Calculated properties

At the DFT-PBE level, the (11-20) hexagonal cadmium sulfide surface (8.4 Å thick film) shows an E_vac − E_VBM of 6.13 eV. As measured, CdS (P63mc) has an ionisation energy of 7.26 eV (photoemission).

According to DFT-r2SCAN, chalcopyrite silver aluminum telluride has a computed largest spacing between adjacent energy levels near the Fermi level of 1.691 eV and a computed HOMO-LUMO gap of 1.691 eV. Measurements on AgAlTe2 (I-42d) find a band gap of 2.27 eV (chalcopyrite, 300 K).

At the DFT-r2SCAN level, TaNb2CN2 [Imm2] shows a heat of formation of -1.01 eV atom⁻¹.

At the vdW-DF-cx level, the point defect B_N (next to 3 Hf and 3 Ti) in Hf2Ti3CN4 [R-3m] (B doping level: 8.33%) shows a density of electronic states g(E) within roughly 0.4 eV on either side of the Fermi level of 0.324 states/eV per atom.

At the DFT-r2SCAN level, GeSi3C3Sn [Cm] shows a density of electronic states g(E) within roughly 0.4 eV on either side of the Fermi level of 0.105 states/eV per atom.

According to DFT (LDA), PbSiGe2 [Cm] has a volume per atom of 24.5 Å^3/atom.

At the DFT-PBEsol level, the point defect Zn_In in platinum indium phosphide Pt5InP [P4/mmm] (site fraction 1/4) (remark: doubtful: it includes the strain energy of another functional's geometry) shows an energy of substitution of 0.07 eV.

At the DFT-r2SCAN level, the point defect Si_Sn (q = 0) in Sn2GeSiO8 [C2/m] (36-atom cell, μ_i = μ_i(pure element)) (remark: doubtful) shows an E_form of -2.49 eV.

According to DFT-PBE, the (1 0 0) surface plane of rammelsbergite (nickel diarsenide) (9.3 Å thick film) (remark: doubtful) has a density of electronic states g(E) within roughly 0.2 eV on either side of the Fermi level of 0.345 states/eV per atom.

At the optB88-vdW level, the point defect Br_S (next to 3 W) in niobium tungsten sulfide NbWS4 [P-6m2] (site fraction 1/16) (remark: doubtful: it includes the strain energy of another functional's geometry) shows an energy of substitution of 1.26 eV.

At the SevenNet-0 (machine-learned potential) level, the point defect Ga_Ge in LiGeTaO5 [C2/c] (site fraction 1/4) shows an energy of substitution of 0.88 eV.

At the PET-OMat-S+D3(BJ) (machine-learned potential) level, the point defect Y_Zr in hafnium zirconium oxide Hf3ZrO8 [P-42m] (site fraction 1/4) shows an energy of substitution of 1.00 eV.

According to DFT-r2SCAN, the point defect Li_Au in aurostibite (gold diantimonide) (site fraction 1/8) has an energy of substitution of -0.03 eV.

According to DFT (LDA), Fe3Sn [P63/mmc] has a density of electronic states g(E) within roughly 0.2 eV on either side of the Fermi level of 0.788 states/eV per atom, a spin polarization near E_F of -31.62 % and a max. atomic spin moment m_s of 2.073 Bohr magnetons. Experiment gives it an ordered moment of 2.27 μB (single crystal, for Fe, 2 K, SQUID saturation magnetisation per Fe).

According to DFT-PBEsol, CoCuAl [F-43m] has a density of electronic states g(E) within roughly 0.4 eV on either side of the Fermi level of 0.971 states/eV per atom.

At the DFT-PBE level, the (1 1 0) surface plane of Co-Ni-Cu compound CoNi2Cu [P4mm] (3.5 Å thick film) shows a net spin moment of 0.81 μB per atom.

At the DFT-PBEsol level, the (1 1 1) L12 MnNi3 surface [Pm-3m] (8.1 Å thick film) shows a net spin moment of 1.31 μB per atom.

At the DFT-r2SCAN level, the (1 0 0) surface plane of rhenium cobalt boride ReCoB [Pnma] (11.1 Å thick film) shows a density of electronic states g(E) within roughly 0.2 eV on either side of the Fermi level of 0.723 states/eV per atom.

According to DFT-PBEsol, the point defect F_O (next to 4 Mg and 2 Zn) in magnesium zinc oxide MgZnO2 [P4/mmm] (site fraction 1/16) (remark: doubtful) has an energy of substitution of 1.06 eV.

At the DFT-r2SCAN level, the (10-10) hcp copper surface (8.7 Å thick film) (remark: doubtful: it includes the strain energy of another functional's geometry) shows a γ_surf of 1.61 J/m2. In the lab, Cu (Fm-3m) shows a mean surface energy of 1.65 J/m² (solid-vapor).

According to MACE-MPA-0 (machine-learned potential), the point defect V_Mo (q = 0) (site 1 of 2) in niobium molybdenum sulfide NbMo3S8 [P-6m2] (36-atom cell, μ_i = μ_i(pure element)) (remark: doubtful: it includes the strain energy of another functional's geometry) has an E_form of 5.30 eV.

At the DFT-r2SCAN level, the point defect V_W (q = 0) (site 2 of 2) in tungsten molybdenum rhenium sulfide W2MoReS8 [Pmm2] (24-atom simulation cell) (remark: doubtful: the cells may differ in a second way, such as a distortion that only some of them made, so their differences needn't come from the stated change) shows a density of electronic states g(E) within roughly 0.4 eV on either side of the Fermi level of 0.479 states/eV per atom.

According to WC, the point defect Ga_Si (next to 6 Mn and 3 Nb) in niobium manganese silicide NbMnSi [P-62m] (Ga doping level: 11.1%) has a density of electronic states g(E) within roughly 0.4 eV on either side of the Fermi level of 0.750 states/eV per atom, a spin polarization near E_F of 14.18 %, a total magnetic moment per cell of 4.54 Bohr magnetons and a max. atomic spin moment m_s of 0.984 Bohr magnetons.

According to HSEsol, the (11-20) surface of Cd2HgSeTe2 [P3m1] (6.7 Å film) has a computed minimum vertical band gap of 1.942 eV.

At the DFT-PBEsol level, V substituting for Ti in rhombohedral BaTiO3 [R3m] (1 in 7) shows a lattice parameter along the a axis of 5.626 Å, a c-axis lattice parameter of 6.904 Å, an average nearest-neighbor distance at the 3-coordinate dopant site of 1.858 Å and a relative variation of the volume per atom of -1.385 %.

According to DFT-PBE, the (110) surface of SrMg [Pm-3m] (11.8 Å film) has a γ_surf of 0.49 J/m2.

At the PET-MAD-S 1.6+D3(BJ) (machine-learned potential) level, ScSb3Se2Te4 [Pm] shows a G_Hill of 17.55 GPa, a polycrystalline Young's modulus (Hill) of 43.23 GPa and a Poisson's ratio (Hill) of 0.232.

At the DFT-r2SCAN level, a neutral Au-on-Pt antisite (next to 12 Pt) in Pt7Au [Fm-3m] (32-atom cell) shows a density of electronic states g(E) within roughly 0.4 eV on either side of the Fermi level of 1.171 states/eV per atom.

According to DFT-PBEsol, the (100) surface of PtPdSi2 [Pmn21] (3.5 Å film) has a γ_surf of 1.43 J/m2.

According to DFT-PBEsol, Pt2NiPd2 [Cm] has a density of electronic states g(E) within roughly 0.4 eV on either side of the Fermi level of 1.546 states/eV per atom, a spin polarization near E_F of -24.08 %, a max. atomic spin moment m_s of 0.781 Bohr magnetons and a mixing enthalpy with respect to C2/m Pt2Ni3 and C2/m Pt2Pd3 of 23.06 meV/atom.

At the DFT (LDA) level, a sheet of Ga2AsI [Cm] (1 layer) (remark: doubtful) shows an E_vac − E_VBM of 4.67 eV.

According to DFT-PBEsol, the point defect V_Si (q = 0) (next to 5 Ge, 4 Mo and 1 W) in WMoGe2Si2 [P4mm] (24-atom simulation cell) has a density of electronic states g(E) within roughly 0.4 eV on either side of the Fermi level of 0.371 states/eV per atom.